DFT results

According to DFT (r2SCAN), TiTaGe2 in R-3m has a mean density of states in a window of roughly ±0.2 eV centred on EF of 0.566 states/eV per atom, a mean magnitude of the group velocity on the Fermi surface of 4.251 10⁵ m/s, a G_VRH of 60.07 GPa, an E_VRH of 157.3 GPa, a second-order elastic constant C11 of 214.9 GPa and a second-order elastic constant C12 of 80.46 GPa.
As measured, BePd (Pm-3m) has a volume of 11.13 Å³/atom (diffraction). At the PET-OMat-S (machine-learned potential) level, B2 BePd shows a volume per atom of 11.3 A^3/atom.